Simulation summary

formula & symmetry & case & theory & remark & result & observed \\
\hline
PtCu & C2/m & (100) surface, 14.6 Å film & GGA-PBEsol & - & work function 4.88 eV & - \\
WMoS2Se2 & P3m1 & - & HSEsol & - & calculated largest eigenvalue gap in the neighborhood of the Fermi level 1.132 eV; calculated ε(lowest unoccupied) − ε(highest occupied) 1.132 eV & WMoS2Se2 (alloy, P63/mmc): optical gap = 1.74 eV (nanostructure, UV-Vis absorbance) \\
Cd$_3$S$_2$Se & P3m1 & - & r2SCAN meta-GGA & - & lattice constant a 4.225 Å; lattice parameter c 20.64 Å & - \\
Zr2AlN & P63/mmc & - & GGA-PBEsol & - & density of electronic states g(E) within roughly 0.4 eV on either side of the Fermi level 0.377 states/eV per atom & - \\
Ca$_3$BN$_3$ & P4/mmm & (110) surface plane, film thickness 12.5 Å & GGA-PBEsol & - & EA 2.06 eV & - \\
willemite-II silicon nitride & - & oxygen atom occupying a nitrogen lattice site, with 6.25% oxygen & PBE+D3(BJ) & - & calculated largest eigenvalue gap in the neighborhood of the Fermi level 3.703 eV; calculated ε(lowest unoccupied) − ε(highest occupied) 0.000 eV & undoped Si3N4 (amorphous): band gap = 5.0 eV (stoichiometric) \\
tantalum nitride (TaN) & - & (10-10) surface slab, approx. thickness 8 Å, Nb instead of the outermost Ta & GGA-PBEsol & - & work function 4.08 eV & - \\
As4SO2Se3 & - & sheet & DFT-LDA & doubtful & IP 5.43 eV & - \\
AlGa3N4 & P3m1 & neutral N vacancy (site 3 of 4), 32-atom cell, from the pure elements & GGA-PBEsol & - & defect formation energy 3.57 eV & - \\
Cd$_5$MgS$_6$ & P31m & - & B3LYP & doubtful: it includes the strain energy of another functional's geometry & enthalpy of mixing ΔH$_{mix}$ from the P63mc end members CdS and MgS 0.770 meV/atom & - \\
ε-Ag3Sn & Pmmn & - & GGA-PBE & - & density of electronic states g(E) within roughly 0.2 eV on either side of the Fermi level 0.260 states/eV per atom & - \\
MoSiC$_2$ & P-4m2 & neutral silicon on the molybdenum site, supercell size: 32 atoms & GGA-PBEsol & - & density of electronic states g(E) within roughly 0.4 eV on either side of the Fermi level 0.599 states/eV per atom & - \\